Computed values

Ba₃BiBO₃ in P6₃/mmc by HSE -> volume 25.2 Å³/atom
BaPb₈V₆O₂₄ in P3̄m1 by HSE -> theoretical band gap with spin-orbit coupling 4.00 eV
LiCuSiS₃ in Cc by r²SCAN -> electronic permittivity by r2SCAN 5.76
GeNb₆O₁₆ in C2/c by r²SCAN -> density 5.20 g/cm³, energy above competing phases 9 meV/atom, cohesive energy 6.57 eV/atom
SrCu₂O₂ in I4₁/amd by HSE -> theoretical least direct gap 3.14 eV; vs expt.: band gap 3.3 eV (tetragonal, direct)
AlOF (aluminum oxyfluoride) in Pmn2₁ by HSE -> theoretical least direct gap 6.47 eV
B2 CuBe by r²SCAN -> volume 9.5 Å³/atom; vs expt.: volume 9.82 Å³/atom (diffraction)
ThMgSbN in P4/nmm by r²SCAN -> electronic permittivity by r2SCAN 10.51
HfTi2TaNbC5 in Cm by r²SCAN -> energy above competing phases 24 meV/atom, states at Fermi level 0.25 per eV per atom
Be₂SiC₂ in P6₃cm by r²SCAN -> formation energy -0.20 eV/atom
Sc₂Hf₃MoN₆ in C2/m by r²SCAN -> shear modulus 168 GPa, Young's modulus 417 GPa
FePtP6 in C2/m by BEEF-vdW -> net magnetic moment 0.00 μB/atom
Li3PtAl in R3m by r²SCAN -> volume 14.7 Å³/atom
PdMo₁₃S₂₆ in R3 by r2SCAN+rVV10 -> shear modulus 32 GPa, Young's modulus 81 GPa
BaCuInS3 in Cm by r2SCAN+rVV10 -> formation energy -1.19 eV/atom
CaTaN₂ in R3̄m by r2SCAN+rVV10 -> surface energy of the lowest termination of the easiest face 1.30 J/m², work function of the lowest termination of the easiest face 1.95 eV
CdAl₂SiP₄ in I4̄ by r²SCAN -> electronic permittivity by r2SCAN 8.37
LaBiAl₂O₆ in Cmc2₁ by r²SCAN -> electronic permittivity by r2SCAN 4.96
Zr₃Ta₂C₂N₂ in P3̄m1, dilute-limit Cu incorporation by r²SCAN -> heat of solution of Cu 2.13 eV, heat of solution of Cu at saturation 2.13 eV, change of volume by one atom of Cu -1.6 Å³, excess of the heat at saturation over that from the element 0.00 eV
Ba₂Ti₃O₈ in C2/m by r²SCAN -> density 4.83 g/cm³, energy above competing phases 76 meV/atom, cohesive energy 6.45 eV/atom; vs expt.: Ba2Ti3O8 (phase not stated): density 5.91 g/cm³
TiTa₂ in P4₂/mnm, (201) slab by r²SCAN -> surface energy 2.46 J/m2
Zr₃Os₃GeP₂ in P6̄2m by r²SCAN -> volume 15.8 Å³/atom
ZnMo₂O₄ in C2/c by r2SCAN+U -> energy above competing phases 105 meV/atom
GdSnTaO₆ in Pna2₁ by r²SCAN -> volume 12.6 Å³/atom
LuNi₃Cu₂ in R3m, (112̄0) slab, spin polarization neglected by r²SCAN -> surface energy 2.03 J/m2
Ti₃CuAu₂ in Pmma, neutral vacancy on the Cu sublattice, in the copper-rich limit by r²SCAN -> formation energy 1.83 eV
IrSbI in P3̄m1 by HSE -> theoretical band gap 1.35 eV
BeWN₂ in R3m by HSE -> theoretical least direct gap 2.04 eV
Hf11WN16 in P2, no spin by r2SCANh -> density 13.00 g/cm³
K₄Bi₂Si₂O₇(CO₃)₂ in R3̄m by r2SCAN+rVV10 -> mean electron effective mass 0.83 m_e
RbCu₁₆Hg₇Ge₇PS₃₂ in P4̄2m by r2SCANh -> formation energy -0.41 eV/atom
MnAlN₂ in I4̄2d by HSE -> theoretical band gap 0.64 eV